Simulation summary

Q: What does r2SCAN meta-GGA give for NiFe$_7$ in No. 65 ((001) biaxial strain, ε = +3.6%)?
A: The net moment is 2.40 μB/atom.

Task: estimate the optPBE-vdW result for cubic BaFeO3 in Pm-3m (+2.4% uniaxial strain along [111]).
Answer: net moment 0.70 μB/atom
Measurements on unstrained BaFeO3 (cubic perovskite, Pm-3m) find a saturation moment per atom of 0.7 μB (powder, in a saturating field, magnetisation).